Computed values

vacancy-ordered double perovskite WRb₂Cl₆, (111)-oriented surface, 22.7 Å slab; r²SCAN+rVV10; work function φ: 4.1 eV
cubic TiFe (No. 221), neutral missing titanium atom, 32 atoms per supercell; PBE; electronic density of states near the Fermi level (within about 0.4 eV): 0.482 states/eV per atom
orthorhombic tantala (No. 59); HSE06@PBE; calculated smallest valence-to-conduction band gap at the same k-point: 4.679 eV [experimental value: Ta2O5 (Amm2): band gap = 4.0 eV (powder, diffuse reflectance)]
rhombohedral TiHf₃C₂N₂ (No. 160), zirconium-for-hafnium substitution (site 1 of 3), with 8.33% zirconium; AM05; electronic density of states near the Fermi level (within about 0.4 eV): 0.260 states/eV per atom
orthorhombic ordered PdGe₀.₅Si₀.₅ (No. 31), (100)-oriented surface, 5.2 Å slab; PBEsol; electronic density of states near the Fermi level (within about 0.2 eV): 0.379 states/eV per atom
hexagonal PtNi (No. 187), (11-20)-oriented surface, 8.0 Å slab; r2SCAN; electronic density of states near the Fermi level (within about 0.2 eV): 0.856 states/eV per atom; spin polarization near the Fermi level: -64.26 %; largest local magnetic moment (spin contribution): 1.072 μ_B
triclinic Si₆C₅Ge (No. 1), neutral silicon-on-carbon antisite defect (site 4 of 5), 24 atoms per supercell; PBEsol; electronic density of states near the Fermi level (within about 0.4 eV): 0.104 states/eV per atom
rhombohedral Ti₂CN (No. 166), neutral carbon-on-nitrogen antisite defect, 28-atom host supercell, chemical potentials taken from the elemental phases; PBE; defect formation energy: 1.7 eV
monoclinic InAl₂AsBi₂ (No. 8), (010)-oriented surface, 8.9 Å slab; r2SCAN; surface energy σ: 0.4 J/m^2
monoclinic manganese pyrovanadate (No. 12); LDA; bulk elastic modulus: 142 GPa
monoclinic Ni₅Pd (No. 12); MACE-MPA-0 (machine-learned potential) (remark: without LO-TO splitting); maximum zone-center phonon frequency (no LO-TO splitting): 267 cm-1
Ge₄H, sheet, Cl-terminated in place of the outermost H; PBE; work function φ: 5.9 eV
quartz-type germania, neutral missing oxygen atom, 27 atoms per supercell; LDA; mean outward relaxation of the nearest neighbours around the defect: -0.260 angstrom; max. displacement of host atoms: 0.342 angstrom
CdInAlO4 (R3m), (11-20) surface, 8.4 Å film; PBE+D3; ionization energy: 5.7 eV
tetragonal SnGeSeTe (No. 99), (110)-oriented surface, 5.9 Å slab; PBE (remark: doubtful: it includes the strain energy of another functional's geometry); surface energy σ: 0.1 J/m^2
monoclinic Mo₂WTa₂ (No. 8), (010)-oriented surface, 4.5 Å slab; EAM (force field); surface energy σ: 2.2 J/m^2
trigonal MnCrTe₂ (No. 164), (11-20)-oriented surface, 8.2 Å slab; LDA; work function φ: 4.4 eV
insoluble anhydrite (calcium sulphate), (001)-oriented surface, 3.5 Å slab; HSE06; ionization energy: 8.0 eV
ZnGaAl (R-3m), (0001) surface, 6.9 Å film; PBEsol (remark: doubtful); electronic density of states near the Fermi level (within about 0.2 eV): 0.321 states/eV per atom
tetragonal AgAl (No. 123); MACE-MPA-0 (machine-learned potential); atomic volume: 17 Å³ per atom [experimental value: AgAl (R-3m): volume = 17.18 Å³/atom (diffraction)]
monoclinic SnSi₃CGe₃ (No. 8); BLYP; electron effective mass m*: 0.27 m0
rhombohedral Al₆Ni (No. 166), (11-20)-oriented surface, 5.6 Å slab; MACE-MPA-0 (machine-learned potential); surface energy σ: 1.1 J/m^2
rhombohedral Sn₂KRbO₃ (No. 166), neutral missing oxygen atom, (0001) biaxial strain ε = +1% (indexed on the ordered crystal's axes), 28 atoms per cell, elemental reference states; PBE+D3(BJ); defect formation energy: 3.7 eV
BaAgAs (P63/mmc); MACE-MPA-0 (machine-learned potential); E_form: -0.8 eV/atom